Simulation summary

According to HSE06@PBE, BaLiAgGeSe4 (I-4) (+1% uniaxial strain parallel to [001]) has a calculated band gap of 1.5 eV.

According to r²SCAN0, Ba2ScSbO6 (P4/mmm) (ordered, space group P4/mmm, 33% unlike pairs) has a calculated band gap of 2.9 eV. In the lab, Ba2ScSbO6 (Fm-3m) shows a band gap of 4.2 eV (powder, diffuse reflectance).

According to PBEsol, CuInO2 (R3m) has a calculated band gap of 0.0 eV.

At the B3PW91 level, Pb2SSe (Pmmn) (keeping the Sn2SSe lattice) shows a calculated band gap of 1.2 eV. Experiment gives unstrained PbS0.5Se0.5 (alloy, Fm-3m) a band gap of 0.33 eV (300 K).

At the PBE0@PBE level, CdMg3S4 (P3m1) shows a calculated band gap of 3.9 eV.

According to PBEsol, MnFe2Al (I4/mmm) (remark: doubtful: the gap is so narrow that the bands may be crossed or inverted) has a calculated band gap of 0.0 eV.

At the PBEsol level, AlCu (P21/m) (-2% biaxial strain in the (010) plane) shows a calculated band gap of 0.0 eV. Measurements on unstrained AlCu (body-centered orthorhombic) find a band gap of 0 eV (metallic, no gap).

At the HSE06@PBE level, beta-Ge3N4 (+1.5% biaxial strain in (0001), no Poisson relaxation) shows a calculated band gap of 3.2 eV.

According to LDA, Ge7Si (C2/m) (under biaxial strain of -0.5% in the (001) plane) has a calculated band gap of 0.3 eV.

At the PW91 level, MgAgZn2 (Fm-3m) (under 12 GPa) shows a calculated band gap of 0.0 eV.

At the r2SCAN level, δ-TiN (+0.5% uniaxial strain parallel to [110]) shows a calculated band gap of 0.0 eV. Experiment gives unstrained TiN (rock-salt (B1), Fm-3m) a band gap of 0 eV (a metal, no gap).

According to PBEsol, Pb2FeTaO6 (Fm-3m) (alternating spin-up and spin-down (001) planes) (remark: doubtful: the gap is so narrow that the bands may be crossed or inverted) has a calculated band gap of 0.1 eV.